First-principles data

We ran r2SCAN+U on FeCl$_{2}$ (I-42d) and found that its calculated band gap is 2.85 eV.
We ran r2SCAN+rVV10 on PbO$_{2}$H$_{2}$ (Pna2$_{1}$) and found that its density ρ is 6.07 g/cm³, its energy relative to competing phases is 63 meV atom⁻¹ and its crystal binding energy relative to isolated atoms is 3.78 eV/atom. Measurements on PbO2H2 (phase not stated) find a density of 5.69 g/cm³.
When Cs3CuO3 (C2/m) is calculated with r2SCAN, the density ρ is 5.36 g/cm³, the energy relative to competing phases is 34 meV atom⁻¹ and the crystal binding energy relative to isolated atoms is 3.19 eV/atom.
We ran r2SCAN on PbTeO3 (P41) and found that its mean atomic volume is 17.2 A^3/atom. In experiments on PbTeO3 (C2/c), the volume is 17.46 Å³/atom (295 K, diffraction).
We ran r2SCAN+U, Reuss's bound at 300 K on CsCr(CO3)2 (R-3) and found that its K$_{R}$ (300 K, r2SCAN+U) is 52.7 GPa.
We ran a learned potential, on a structure that the potential relaxed and DFT didn't on AgGdLi8 (Imma) and found that its MLIP-relaxed volume (no DFT relaxation) is 20.67 A^3/atom, its formation energy from a machine-learning potential on its own relaxed structure without DFT relaxation is 0.015 eV/atom and its ML-potential decomposition energy (negative if stable, structure relaxed by the potential and not by DFT) is 62 meV atom⁻¹.
We ran r2SCAN+U on FeP$_{2}$O$_{7}$ (C2) and found that its net magnetic moment μ is 0.00 μB/atom.
When FeCsO$_{2}$ (C2/c) is calculated with r2SCAN+U, the calculated minimum vertical gap between the valence and conduction bands is 3.09 eV.